Calculated properties

crystal & space group & case & lab value & functional & cell volume per atom [A^3/atom] \\
\hline
MnP2O7 & #176 & spin-unpolarized & - & GGA-PBEsol & 12.5 \\
rock salt TaC & #225 & ε_[111] = +2%, uniaxial & unstrained TaC (Fm-3m): volume = 11.04 Å³/atom (diffraction) & PET-MAD-S 1.6 (machine-learned potential) & 11.2 \\
Li2PdO2 & #5 & - & Li2PdO2 (Immm): volume = 10.41 Å³/atom (diffraction) & MACE-MPA-0 (machine-learned potential) & 11.0 \\
Na3VO4 & #121 & pressure: 4 GPa & - & GGA-PBEsol & 13.9 \\